First-principles data

According to r²SCAN, a (100)-oriented orthorhombic Zr3Ni surface (Cmcm) (8.0 Å slab) has a work function of 3.33 eV.

At the r²SCAN level, a (110) film of Zr8Sn (about 14 Å thick ({100} on the underlying cubic axes), with Ti for the outermost Zr) shows a density of states within about 0.2 eV of the Fermi level of 0.984 states/eV per atom, a spin polarisation near the Fermi level of 21.34 % and a largest spin moment on one atom of 1.540 μB.

At the r²SCAN level, a neutral Sb vacancy defect (Vac(Sb)) in monoclinic In5As3Sb2 (C2/m) (calculated in a cell of 30 atoms) shows a mean outward shift of the defect site's first shell of neighbours of 0.112 Å and a largest shift of a host atom of 0.222 Å.

At the r²SCAN level, a substitutional As impurity at the Sc site (As(Sc)) in wolframite-type scandium tantalate (P2/c) (substituted fraction x = 1/4) shows a substitution energy of 7.98 eV.

According to HSE, a neutral Ru vacancy defect (Va(Ru)) in cubic V6RuPd (Pm-3) (calculated in a cell of 32 atoms) has a density of states within about 0.4 eV of the Fermi level of 0.718 states/eV per atom.

According to GGA-PBEsol, La3Zn2 (I4/mmm) has a lattice constant a of 3.744 Å and a lattice constant c of 19.02 Å.

According to r²SCAN, tetragonal vanadyl molybdate (P4/n) has a largest spin moment on one atom of 0.727 μB. In the lab, it shows an ordered moment of 0.41 μB (for V, 2 K, neutron powder diffraction).

According to PET-MAD-S 1.6 (machine-learned potential), Sr2PdGa3 (P-6m2) has a volume of 25.1 Å³/atom.

At the GGA-PBEsol level, a (11-20)-oriented trigonal KCdBiCl6 surface (P312) (3.5 Å slab) shows a calculated band gap of 2.90 eV.

According to HSE, a substitutional Mo impurity at the In site (Mo(In)) (11-fold site) in trigonal Pd2In3 (P-3m1) (substituted fraction x = 1/18) has a density of states within about 0.4 eV of the Fermi level of 0.280 states/eV per atom, a spin polarisation near the Fermi level of 3.60 %, a net spin moment of the cell of 3.098 μB and a largest spin moment on one atom of 2.749 μB.

At the HSE level, orthorhombic Hg3ZnS2Se2 (Pmm2) shows a calculated widest gap near the Fermi level of 0.538 eV and a calculated gap between filled and empty levels of 0.538 eV.

At the r2SCAN+rVV10 level, Fe substituting for Cu (site 2 of 3) in Ca2Cu4AlGe3 (C222) (1 in 12) (remark: doubtful: it includes the strain energy of another functional's geometry) shows a substitution energy of 0.28 eV.

At the HSE level, neutral H at an interstitial site (H(i)) in monoclinic Nb2Ti3C5 (C2/m) (30-atom supercell, elemental reference states) (remark: doubtful: it includes the strain energy of another functional's geometry) shows a defect formation energy of 1.31 eV.

At the r²SCAN level, a neutral Zr vacancy defect (Vac(Zr)) in orthorhombic ZrTiGeSi3 (C222_1) (calculated in a cell of 36 atoms) shows a largest shift of a host atom of 0.290 Å.

At the PET-MAD-S 1.6 (machine-learned potential) level, trigonal HgAsP (P3m1) (remark: without LO-TO splitting) shows a top optical phonon of 372 cm-1.

At the mBEEF level, L12 FePd3 (Pm-3m) shows a density of states within about 0.4 eV of the Fermi level of 0.735 states/eV per atom, a spin polarisation near the Fermi level of -50.47 % and a largest spin moment on one atom of 3.513 μB. When it is measured, the ordered moment is 2.73 μB (Cu3Au type, for Fe, 300 K, neutron diffraction and magnetization).